First-principles data

SrCaNi5Zn5 (Cmm2) was studied in MACE-MPA-0 (machine-learned potential), where its shear modulus (Hill average) equals 40.29 GPa, its Young's modulus (Hill average) equals 103.5 GPa, its Poisson's ratio (Hill average) equals 0.285, its longitudinal speed of sound in a polycrystal equals 4.549 km/s, its transverse speed of sound in a polycrystal equals 2.495 km/s and its elastic Debye temperature equals 328.7 K.
NbNiCuAl (P4mm) was studied in PET-OMat-S (machine-learned potential), where its shear modulus (Hill average) equals 67.30 GPa, its Young's modulus (Hill average) equals 176.9 GPa, its elastic constant C11 equals 216.0 GPa, its elastic constant C12 equals 125.4 GPa, its elastic constant C13 equals 136.8 GPa and its elastic constant C33 equals 199.9 GPa.
Within PET-OMat-S (machine-learned potential), PtIrGe (F4̄3m, #216) is found to have a shear modulus (Hill average) of 69.37 GPa, a Young's modulus (Hill average) of 186.5 GPa, an elastic constant C11 of 286.8 GPa, an elastic constant C12 of 189.7 GPa, an elastic constant C13 of 121.7 GPa and an elastic constant C33 of 355.8 GPa.
Within PET-OMat-S (machine-learned potential), Zr₂SiN₄ (Imma, #74) is found to have a shear modulus (Hill average) of 78.14 GPa, a Young's modulus (Hill average) of 205.9 GPa, a Poisson's ratio (Hill average) of 0.318, a longitudinal speed of sound in a polycrystal of 7.448 km/s, a transverse speed of sound in a polycrystal of 3.850 km/s and an elastic Debye temperature of 560.6 K.
Within PW91, Na₃LiBr₄ (P4̄3m, #215) is found to have a shear modulus (Hill average) of 1.49 GPa, a Young's modulus (Hill average) of 4.31 GPa, an elastic constant C11 of 15.89 GPa, an elastic constant C12 of 13.15 GPa and an elastic constant C44 of 1.57 GPa.
Cd₂AsBr (P3m1, #156) was studied in SevenNet-0 (machine-learned potential), where its shear modulus (Hill average) equals 3.97 GPa, its Young's modulus (Hill average) equals 10.71 GPa, its elastic constant C11 equals 44.55 GPa, its elastic constant C12 equals 29.10 GPa, its elastic constant C13 equals 9.67 GPa and its elastic constant C33 equals 4.21 GPa.
Within PET-MAD-S 1.6 (machine-learned potential), CuAlGaSe₄ (I4̄, #82) is found to have a shear modulus (Hill average) of 18.81 GPa, a Young's modulus (Hill average) of 48.98 GPa, an elastic constant C11 of 54.40 GPa, an elastic constant C12 of 32.63 GPa, an elastic constant C13 of 34.26 GPa and an elastic constant C33 of 61.43 GPa.
Ba₃Hf₂ZrO₉ (P3̄m1, #164) was studied in MACE-MPA-0 (machine-learned potential), where its shear modulus (Hill average) equals 92.86 GPa, its Young's modulus (Hill average) equals 232.4 GPa, its elastic constant C11 equals 276.5 GPa, its elastic constant C12 equals 92.38 GPa, its elastic constant C13 equals 99.04 GPa and its elastic constant C33 equals 269.6 GPa.
Within LDA, In₂AsSb (P4̄m2, #115) (with the lattice vectors of In₂PSb) is found to have a shear modulus (Hill average) of 24.36 GPa, a Young's modulus (Hill average) of 65.08 GPa, an elastic constant C11 of 104.6 GPa, an elastic constant C12 of 38.35 GPa, an elastic constant C13 of 55.22 GPa and an elastic constant C33 of 87.53 GPa.
Ga4PAs2Sb (Pm) was studied in PET-OMat-S (machine-learned potential), where its shear modulus (Hill average) equals 36.93 GPa, its Young's modulus (Hill average) equals 91.26 GPa, its Poisson's ratio (Hill average) equals 0.236, its Vickers hardness (empirical estimate) equals 5.576 GPa, its longitudinal speed of sound in a polycrystal equals 4.662 km/s and its transverse speed of sound in a polycrystal equals 2.742 km/s.
Within EAM (force field), W₁₅Co (Pm3̄m, #221) is found to have a shear modulus (Hill average) of 147.8 GPa, a Young's modulus (Hill average) of 378.5 GPa, an elastic constant C11 of 473.6 GPa, an elastic constant C12 of 194.1 GPa and an elastic constant C44 of 153.4 GPa.
Within RPBE, NaSnP (P63mc) is found to have a shear modulus (Hill average) of 14.91 GPa, a Young's modulus (Hill average) of 37.13 GPa, an elastic constant C11 of 67.04 GPa, an elastic constant C12 of 12.65 GPa and an elastic constant C13 of 9.81 GPa.
BeZnTe₂ (P3m1, #156) was studied in MACE-MPA-0 (machine-learned potential), where its shear modulus (Hill average) equals 26.42 GPa, its Young's modulus (Hill average) equals 68.24 GPa, its elastic constant C11 equals 92.10 GPa, its elastic constant C12 equals 42.03 GPa, its elastic constant C13 equals 26.78 GPa and its elastic constant C33 equals 115.5 GPa.
Ni₂AgAl₂ (R3̄m, #166) was studied in PET-OMat-S (machine-learned potential), where its shear modulus (Hill average) equals 45.56 GPa, its Young's modulus (Hill average) equals 121.7 GPa, its elastic constant C11 equals 176.0 GPa, its elastic constant C12 equals 110.0 GPa, its elastic constant C13 equals 75.95 GPa and its elastic constant C33 equals 234.0 GPa.
Within PET-OMat-S (machine-learned potential), PtGeSTe (R3m, #160) is found to have a shear modulus (Hill average) of 24.93 GPa, a Young's modulus (Hill average) of 66.89 GPa, an elastic constant C11 of 110.6 GPa, an elastic constant C12 of 56.55 GPa, an elastic constant C13 of 57.72 GPa and an elastic constant C33 of 78.64 GPa.
Within PET-OMat-S (machine-learned potential), antiperovskite Cr₃GaN is found to have a shear modulus (Hill average) of 81.91 GPa, a Young's modulus (Hill average) of 215.8 GPa, an elastic constant C11 of 353.4 GPa, an elastic constant C12 of 118.0 GPa, an elastic constant C44 of 64.04 GPa and a Poisson's ratio (Hill average) of 0.317.
Within MACE-MPA-0+D3(BJ) (machine-learned potential), Hf₃SiO₈ (P4̄3m, #215) is found to have a shear modulus (Hill average) of 94.52 GPa, a Young's modulus (Hill average) of 251.3 GPa, an elastic constant C11 of 411.5 GPa, an elastic constant C12 of 163.1 GPa, an elastic constant C44 of 78.66 GPa and a Poisson's ratio (Hill average) of 0.330.
BP (R3̄m, #166) was studied in PBE+D3(BJ), where its shear modulus (Hill average) equals 164.0 GPa, its Young's modulus (Hill average) equals 371.5 GPa, its elastic constant C11 equals 413.6 GPa, its elastic constant C12 equals 66.37 GPa and its elastic constant C13 equals 35.47 GPa. In the lab, BP (F-43m) shows a shear modulus of 136 GPa and a Young's modulus of 324 GPa.
Within EAM (force field), L10 PdFe (P4/mmm, #123) is found to have a shear modulus (Hill average) of 55.50 GPa, a Young's modulus (Hill average) of 150.6 GPa, an elastic constant C11 of 268.0 GPa, an elastic constant C12 of 105.9 GPa, an elastic constant C13 of 156.8 GPa and an elastic constant C33 of 202.2 GPa.
Within GGA-PBE, RbLiS (P6₃/mmc, #194) is found to have a shear modulus (Hill average) of 17.95 GPa, a Young's modulus (Hill average) of 43.63 GPa, an elastic constant C11 of 55.54 GPa, an elastic constant C12 of 14.82 GPa and an elastic constant C13 of 12.06 GPa.
Within SevenNet-0 (machine-learned potential), Ir₂CoAl₃ (C2/m, #12) is found to have a shear modulus (Hill average) of 30.03 GPa, a Young's modulus (Hill average) of 85.77 GPa, a Poisson's ratio (Hill average) of 0.428, a longitudinal speed of sound in a polycrystal of 4.646 km/s, a transverse speed of sound in a polycrystal of 1.649 km/s and an elastic Debye temperature of 236.4 K.
Within PET-OMat-S (machine-learned potential), Ta2Ti3Si (P63/mmc) (remark: doubtful: it relaxed to a cell whose proportions differ from the given one's by over 8%) is found to have a shear modulus (Hill average) of 56.51 GPa, a Young's modulus (Hill average) of 149.7 GPa, an elastic constant C11 of 198.8 GPa, an elastic constant C12 of 87.68 GPa, an elastic constant C13 of 119.7 GPa and an elastic constant C33 of 248.6 GPa.
CsCl-type RuTi was studied in MACE-MPA-0 (machine-learned potential), where its shear modulus (Hill average) equals 101.9 GPa, its Young's modulus (Hill average) equals 266.7 GPa, its elastic constant C11 equals 418.4 GPa, its elastic constant C12 equals 138.4 GPa, its elastic constant C44 equals 82.26 GPa and its Poisson's ratio (Hill average) equals 0.308.
B2NP (P-6m2) was studied in rev-vdW-DF2, where its shear modulus (Hill average) equals 42.73 GPa, its Young's modulus (Hill average) equals 110.5 GPa, its elastic constant C11 equals 436.7 GPa, its elastic constant C12 equals 230.0 GPa, its elastic constant C13 equals -1.04 GPa and its elastic constant C33 equals 29.96 GPa.
Within MACE-MPA-0 (machine-learned potential), NaLiAl₂S₄ (C222₁, #20) is found to have a shear modulus (Hill average) of 12.02 GPa, a Young's modulus (Hill average) of 32.56 GPa, a Poisson's ratio (Hill average) of 0.355, a longitudinal speed of sound in a polycrystal of 5.204 km/s, a transverse speed of sound in a polycrystal of 2.469 km/s and an elastic Debye temperature of 293.6 K.
Cd₃H₄O₅ (P3̄m1, #164) was studied in rev-vdW-DF2, where its shear modulus (Hill average) equals 19.05 GPa, its Young's modulus (Hill average) equals 50.89 GPa, its elastic constant C11 equals 110.0 GPa, its elastic constant C12 equals 57.96 GPa and its elastic constant C13 equals 22.63 GPa.
Within PET-OMAD-S (machine-learned potential), CaCdMg10 (P6/mmm) is found to have a shear modulus (Hill average) of 15.73 GPa, a Young's modulus (Hill average) of 40.26 GPa, an elastic constant C11 of 52.43 GPa, an elastic constant C12 of 23.17 GPa, an elastic constant C13 of 14.31 GPa and an elastic constant C33 of 65.56 GPa.
Within PET-OMAD-S (machine-learned potential), Ta₃B₂Si (P3̄m1, #164) is found to have a shear modulus (Hill average) of 63.26 GPa, a Young's modulus (Hill average) of 170.9 GPa, an elastic constant C11 of 296.2 GPa, an elastic constant C12 of 131.2 GPa, an elastic constant C13 of 169.9 GPa and an elastic constant C33 of 205.2 GPa.
Within PBE+D3(BJ), rock-salt LiBr (Fm3̄m, #225) is found to have a shear modulus (Hill average) of 21.18 GPa, a Young's modulus (Hill average) of 51.98 GPa, an elastic constant C11 of 58.63 GPa, an elastic constant C12 of 18.28 GPa and an elastic constant C44 of 21.88 GPa. Experiment gives it a shear modulus of 15.02 GPa (NaCl structure, polycrystal, 298 K, Voigt-Reuss-Hill average of single-crystal constants, from single-crystal elastic constants), a Young's modulus of 37.67 GPa (NaCl structure, polycrystal, 298 K, Voigt-Reuss-Hill average of single-crystal constants, from single-crystal elastic constants), a C11 of 39.4 GPa (300 K), a C12 of 18.7 GPa (rocksalt) and a C44 of 18.85 GPa (NaCl type, single crystal, 300 K, adiabatic).
Within MACE-MPA-0 (machine-learned potential), Mn₄SSeTe₂ (R3m, #160) is found to have a shear modulus (Hill average) of 14.73 GPa, a Young's modulus (Hill average) of 38.96 GPa, an elastic constant C11 of 60.07 GPa, an elastic constant C12 of 26.30 GPa, an elastic constant C13 of 23.33 GPa and an elastic constant C33 of 62.99 GPa.
Within GGA-PBE, hexagonal-diamond Ge (P6₃/mmc, #194) is found to have a shear modulus (Hill average) of 43.36 GPa, a Young's modulus (Hill average) of 104.9 GPa and an energy relative to the diamond structure of 16.42 meV/atom. In the lab, Ge (Fd-3m) shows a shear modulus of 54.5 GPa (isotropic aggregate from single-crystal data) and a Young's modulus of 130 GPa.
LiCrO2 (C2/m) was studied in PET-OMat-S (machine-learned potential) (remark: doubtful), where its shear modulus (Hill average) equals 69.49 GPa, its Young's modulus (Hill average) equals 175.2 GPa, its Poisson's ratio (Hill average) equals 0.260, its longitudinal speed of sound in a polycrystal equals 7.226 km/s, its transverse speed of sound in a polycrystal equals 4.113 km/s and its elastic Debye temperature equals 649.8 K.